| formula | space group | case | method | remark | result | measured |
|---|---|---|---|---|---|---|
| Al5 Ga6 In1 Zn4 | C2/m, monoclinic | - | MACE-MPA-0 (machine-learned potential) | - | speed of sound (shear waves, polycrystal) 1.135 km s⁻¹; Debye temperature from elastic constants 147.9 K | - |
| Sr2Rh2GeSi | P4mm | Eu substituting for Sr (next to 4 Rh and 4 Si), 1 in 8 | SevenNet-0 (machine-learned potential) | doubtful: it relaxed to a cell whose proportions differ from the given one's by over 8% | substitution energy E_sub -0.19 eV | - |
| Fe5 Ga1 | Cmmm, orthorhombic | - | HSE06 hybrid DFT | doubtful: it includes the strain energy of another functional's geometry | ΔHf -0.09 eV atom⁻¹ | - |
| Ta4FeP | P4/mcc | Pt substituting for Fe, 1 in 4 | MS-PBEl | - | mean density of states in a window of roughly ±0.4 eV centred on EF 0.757 states/eV per atom | - |
| Au1 Cu4 Gd1 | F-43m, cubic | neutral copper-on-gold antisite, 24-atom cell | HSE06 hybrid DFT | - | mean density of states in a window of roughly ±0.4 eV centred on EF 0.365 states/eV per atom; spin polarization ratio near the Fermi energy -11.98 %; total spin moment per cell 29.22 μ_B; largest on-site spin moment 7.111 μ_B | - |
| Ag1 Cu5 Zn4(110) surface | P4/mmm, tetragonal | 8.3 Å film | PET-OMAD-S (machine-learned potential) | doubtful: the cells may differ in a second way, such as a distortion that only some of them made, so their differences needn't come from the stated change | surface energy per unit area 1.29 J/m² | - |
| Na3Mn2SbO6 | C2/m | neutral Mn vacancy, 48-atom cell | DFT (PBEsol) | doubtful: the moment doesn't fit the electron count, so bands are partly filled on this k-mesh | total spin moment per cell 3.675 μ_B; largest on-site spin moment 4.177 μ_B | - |
| Fe1 Ni5 | P4/mmm, tetragonal | - | r²SCAN+rVV10 | - | mean density of states in a window of roughly ±0.2 eV centred on EF 0.938 states/eV per atom; spin polarization ratio near the Fermi energy -72.21 %; largest on-site spin moment 2.950 μ_B | - |
| rutile GeO2 | - | niobium substitutional on germanium, 1 in 16 | r²SCAN+rVV10 | - | total spin moment per cell 1 μ_B; largest on-site spin moment 0.541 μ_B | - |
| Au1 Pd1 Sc1 Zn1 | F-43m, cubic | - | r2SCAN meta-GGA | - | mean density of states in a window of roughly ±0.2 eV centred on EF 0.446 states/eV per atom; average Fermi velocity 7.358 10⁵ m/s | - |
| Ge3Si2C | I-4m2 | neutral Si vacancy, 54-atom cell, from the pure elements | DFT (PBEsol) | - | defect formation enthalpy ΔHf 0.92 eV | - |
| PtAuGa2 | - | (110) film, about 9 Å thick (on the ordered crystal's own axes) | HSEsol | - | work function Φ 4.31 eV | - |
| ordered ZrI0.5Br2.5 | Amm2, orthorhombic | neutral bromine vacancy (site 2 of 3), 32-atom cell, from the pure elements | HSE06+D3(BJ) | doubtful: it includes the strain energy of another functional's geometry | defect formation enthalpy ΔHf 4.38 eV | - |
| Li2ZnGeO4 | Pmn21 | (010) surface, 11.0 Å film | HISS | - | calculated lowest direct bandgap 6.111 eV | - |
| Ag2CdGeS4 | Pmn21 | Sn substituting for Ge, 1 in 4 | HSE06 hybrid DFT | - | calculated largest spacing between adjacent energy levels near the Fermi level 1.685 eV; calculated E_gap (HOMO-LUMO) 1.685 eV | undoped Ag2CdGeS4 (Pna21): band gap = 2.32 eV (UV/vis/NIR diffuse reflectance) |
| Al5 Ni4 Ru1 | P4/mmm, tetragonal | cadmium substitutional on aluminum (site 3 of 3), 1 in 20 | vdW-DF2 | - | substitution energy E_sub 1.87 eV | - |
| S1 Sn1 | P21/m, monoclinic | neutral sulfur vacancy, 32-atom cell, Sn-rich | rVV10 | - | defect formation enthalpy ΔHf 0.96 eV | - |
| Fe1 Sc5 Zn4 | P4/mmm, tetragonal | - | r²SCAN+rVV10 | - | mean density of states in a window of roughly ±0.4 eV centred on EF 0.688 states/eV per atom | - |
| MgLa2Au3Ga4 | P-4m2 | neutral Ga vacancy (site 2 of 3), 30-atom cell | r2SCAN meta-GGA | - | mean density of states in a window of roughly ±0.4 eV centred on EF 0.511 states/eV per atom | - |
| Ag1 Al3(100) surface | P4/nmm, tetragonal | 7.2 Å film | HISS | doubtful: it includes the strain energy of another functional's geometry | surface energy per unit area 1.04 J/m² | - |
| Ga3 Mg10 Zn3 | P-62m, hexagonal | - | DFT (PBEsol) | - | mean density of states in a window of roughly ±0.4 eV centred on EF 0.363 states/eV per atom | - |
| ordered Ba0.5Sr0.5Te(110) surface | P4/mmm, tetragonal | 17.0 Å film | HSE06 hybrid DFT | - | calculated lowest direct bandgap 2.435 eV | - |
| Al1 In1 Se3 | - | neutral selenium vacancy (next to 1 Al) in a sheet, 45-atom cell | HSE06 hybrid DFT | doubtful | ionization energy 6.60 eV | - |
| MoVSe4 | Pmma | - | PBEsol+DMFT | - | largest local d moment surviving at long times in the paramagnet 0.455 μ_B; max. d-shell μ_inst 1.877 μ_B | - |
| Al1 Ga3 N6 Sc2(010) surface | Cmmm, orthorhombic | 6.4 Å film | sX-LDA | - | calculated lowest direct bandgap 0.806 eV | - |
| Al1 Hf4 P1 | I422, tetragonal | niobium substitutional on hafnium, 1 in 16 | optPBE-vdW | doubtful: it includes the strain energy of another functional's geometry | substitution energy E_sub 0.24 eV | - |
| Au4 Ge4 La1 Np1 | Cmmm, orthorhombic | - | MACE-MPA-0 (machine-learned potential) | - | highest Gamma-point phonon wavenumber of the calculated cell 248.9 1/cm | - |
| Hf2Zr3Se10 | C2/m | sheet, 2 layers | HSE06+D3 | - | cleavage energy Ecl 0.26 J/m² | - |
| Ge6 Ru7 Sc4 | Im-3m, cubic | bismuth substitutional on germanium, 1 in 12 | DFT (PBEsol) | - | substitution energy E_sub 1.43 eV | - |
| CuBSSe | Cc | (010) surface, 3.6 Å film | HISS | - | calculated electronic band gap 3.28 eV | - |
| Ag5 Lu1 | C2/m, monoclinic | - | DFT (PBEsol) | - | mean density of states in a window of roughly ±0.4 eV centred on EF 0.384 states/eV per atom | - |
| Ga1 La1 Rh1(100) surface | P4/nmm, tetragonal | 10.7 Å film | mBEEF | doubtful: it includes the strain energy of another functional's geometry | surface energy per unit area 0.98 J/m² | - |